Co4MgGe (P-6m2), at a pressure of 5 GPa; MACE-MPA-0 (machine-learned potential); atomic volume 12 Å^3/atom
Ge2Ga2Te5 (Cm); GGA-PBE; theoretical band gap 0.0 eV
ordered PbSe0.5Te0.5 (Pmc2_1), +1.5% biaxial strain parallel to (100); GGA-PBEsol; first-shell Te bond distance (max.) 3.326 Å; lattice strain perpendicular to the (100) planes -1.007 %
PtPdFe2 (P4mm); PET-OMat-S (machine-learned potential); formation energy from the elements -0.1 eV per atom
NbReSe3Te (P3m1); LDA; atomic volume 21 Å^3/atom
ZrSiC2 (R3m), +0.8% uniaxial strain along [0001]; GGA-PBEsol; cell parameter a 3.280 Å; lattice constant c 17.02 Å; crystallographic density D_x 4.503 g/cm³; mean nearest-neighbour distance 1.976 Å; smallest first-neighbour distance of zirconium 2.114 Å; first-shell Zr bond distance (max.) 2.257 Å
zinc-blende aluminum phosphide; HSE; theoretical band gap 2.3 eV; vs experimental value: band gap 2.42 eV (298 K)
TiSiN2O (P21), +1.5% biaxial strain in the (001) plane; PET-OMat-S (machine-learned potential); strain energy per atom 3.107 meV atom⁻¹; average in-plane stress (tensile positive) 2.322 GPa
Ga3AlPAs3 (Cm), +2.4% biaxial strain parallel to (010); SevenNet-l3i5+D3(BJ) (machine-learned potential); atomic volume 23 Å^3/atom
LiCoF4 (P2_1/c); PBE+U; atomic volume 11 Å^3/atom; vs experimental value: volume 10.65 Å³/atom (diffraction)
NaSnP (P6_3mc); GGA-PBEsol; atomic volume 25 Å^3/atom
AuGaSSe (Cm), -1% biaxial strain parallel to (001); PBE+D4 (remark: doubtful); mean density of states in a window of roughly ±0.2 eV centred on E_F 0.135 states/eV per atom
CuAu-ordered In0.5Ga0.5P (P-4m2); GGA-PBEsol; formation energy from the elements -0.3 eV per atom
PtCuAl (P3m1), fixed CoCuAl cell; GGA-PBEsol; mean nearest-neighbour distance 2.447 Å; ⟨d⟩ from the Pt site to its 12 NNs 2.595 Å
magnesium silicon nitride (R3m), +3% equibiaxial strain in (0001), other strain components zero; HSE06@PBE; theoretical smallest direct gap 2.427 eV; vs experimental value: MgSiN2 (Pna21): smallest direct gap 6.35 eV (film, optical transmittance)
ScAl3O6 (R32), R32-ordered, unlike-pair fraction 38%; rigid-ion Morse (force field); relative energy E_rel (reference: R3 ordering) -2.833 meV atom⁻¹